{"compound": "ordered NaAgSe₀.₂₅S₀.₂₅Te₀.₅", "space_group": "I4mm, No. 107", "system": "+3.6% biaxial strain in the (001) plane, other dimensions held", "method": "HSE06@PBE", "calculated Eg [eV]": 0.88}
{"compound": "ordered Hf₀.₅Ti₀.₅S₃", "system": "2D sheet", "method": "rSCAN", "remark": "doubtful", "ionization potential [eV]": 6.10}
{"compound": "WGeSi", "space_group": "Cm, No. 8", "system": "+3% uniaxial strain along [010], other dimensions held", "method": "DFT-LDA", "mean distance to the closest neighbouring atom [angstrom]": 2.592, "minimum distance from W to its nearest neighbors [angstrom]": 2.551, "longest center-to-vertex distance in the W coordination polyhedron [angstrom]": 2.724}
{"compound": "PbSiGe₂", "space_group": "P4̄m2, No. 115", "method": "PET-OMAD-S (machine-learned potential)", "C44 [GPa]": 31.85}
{"compound": "ordered YSc₂.₅In₀.₅N₄", "space_group": "P4/mmm, No. 123", "method": "DFT-LDA", "remark": "doubtful: it includes the strain energy of another functional's geometry", "formation energy [eV/atom]": -1.97}
{"compound": "InScS₃", "system": "2D sheet", "method": "r2SCAN+SOC", "remark": "doubtful", "E_vac − E_CBM [eV]": 4.60}
{"compound": "SnS₂", "space_group": "Fd3̄m, No. 227", "method": "PBE+D3(BJ)", "minimum optical phonon frequency ω_min at the Γ point (imaginary modes negative) [cm-1]": 57.45}
{"compound": "Hf2TiVO8", "space_group": "Cm", "method": "MACE-MPA-0+D3(BJ) (machine-learned potential)", "V/N [Å³/atom]": 13.4}
{"compound": "Heusler MnCo₂Sb", "method": "DFT (PBEsol)", "density [g cm⁻³]": 9.390, "mean distance to the closest neighbouring atom [angstrom]": 2.567, "length of lattice vector a [angstrom]": 5.928, "⟨dNN⟩ (Co site, 8-fold coordination) [angstrom]": 2.567}
{"compound": "vacancy-ordered double perovskite Cs₂SnBr₆", "method": "r2SCAN meta-GGA", "density [g cm⁻³]": 4.330, "mean distance to the closest neighbouring atom [angstrom]": 2.909, "length of lattice vector a [angstrom]": 10.98, "mean radius of the first coordination shell around the bromine site [angstrom]": 2.630, "expt.": "a = 10.79 Å (J1_1 (K2PtCl6 type), diffraction)"}
{"compound": "IrCoNi₂Si₄", "space_group": "Pm, No. 6", "method": "GFN1-xTB (tight binding)", "remark": "doubtful: it relaxed to a cell whose proportions differ from the given one's by over 8%", "V/N [Å³/atom]": 13.8}
{"compound": "KNbO₃", "space_group": "Pm3̄m, No. 221", "method": "r2SCAN meta-GGA", "calculated Eg [eV]": 1.90}
{"compound": "Ga2NI", "space_group": "P-6m2", "system": "on the lattice of Ga2NBr", "method": "r2SCAN+rVV10", "mean distance to the closest neighbouring atom [angstrom]": 2.405, "⟨dNN⟩ (I site, 3-fold coordination) [angstrom]": 3.116}
{"compound": "Zn₄RhFeO₇", "space_group": "P6₃/mmc, No. 194", "method": "PBE+U", "length of lattice vector a [angstrom]": 3.288, "lattice parameter c [angstrom]": 33.08}
{"compound": "Mg₃GaN", "space_group": "Pm3̄m, No. 221", "method": "DFT (PBEsol)", "length of lattice vector a [angstrom]": 4.258, "density [g cm⁻³]": 3.369, "mean distance to the closest neighbouring atom [angstrom]": 2.305}
{"compound": "Zr4HfO10", "space_group": "R-3m", "system": "at 4 GPa", "method": "rev-vdW-DF2", "calculated Eg [eV]": 3.53}
{"compound": "CSi₇", "space_group": "P3m1, No. 156", "method": "MACE-MPA-0 (machine-learned potential)", "V/N [Å³/atom]": 18.0}
{"compound": "Li₂MgPb", "space_group": "Fm3̄m, No. 225", "system": "on the lattice of Li2CdPb", "method": "DFT (PBEsol)", "remark": "without LO-TO splitting", "highest Γ-point phonon frequency [cm-1]": 320}
{"compound": "SnSiSe4", "space_group": "C2", "method": "DFT (PBEsol)", "calculated Eg [eV]": 0.95}
{"compound": "Ni2CuAl3", "space_group": "P4mm", "method": "DFT (PBEsol)", "length of lattice vector a [angstrom]": 3.022, "lattice parameter c [angstrom]": 8.142, "density [g cm⁻³]": 5.849, "mean distance to the closest neighbouring atom [angstrom]": 2.449, "minimum distance from Ni to its nearest neighbors [angstrom]": 2.389, "longest center-to-vertex distance in the Ni coordination polyhedron [angstrom]": 3.022}
{"compound": "wurtzite CuCl", "space_group": "P6₃mc, No. 186", "system": "-3% uniaxial strain along [11-20]", "method": "GLLB-SC", "calculated direct band gap [eV]": 2.537, "expt.": "unstrained CuCl (F-43m): band gap = 3.4 eV"}
{"compound": "NiFe", "space_group": "C2/m", "method": "DFT (PBE)", "net magnetization [μB per atom]": 1.62, "expt.": "Fe0.5Ni0.5 (alloy, Fm-3m): saturation moment per atom = 1.56 μB (single crystal, 300 K, disordered, volume magnetization)"}
{"compound": "CuZr", "space_group": "Pm-3m", "system": "-0.5% uniaxial strain along [110]", "method": "r2SCAN meta-GGA", "density [g cm⁻³]": 7.458, "mean distance to the closest neighbouring atom [angstrom]": 2.815, "minimum distance from Zr to its nearest neighbors [angstrom]": 2.815, "longest center-to-vertex distance in the Zr coordination polyhedron [angstrom]": 2.821, "mean ε_trans [%]": 0.218, "expt.": "unstrained CuZr (amorphous, metallic glass): density = 7.33 g/cm³"}
{"compound": "ordered In₀.₅Al₀.₅N", "space_group": "Pna2₁, No. 33", "method": "DFT-LDA", "calculated Eg [eV]": 1.59, "expt.": "In0.5Al0.5N (alloy, wurtzite, P63mc): optical gap = 2.56 eV (film, sputtered on sapphire, degenerate n-type 10^20-10^21 cm-3, Burstein-Moss shifted)"}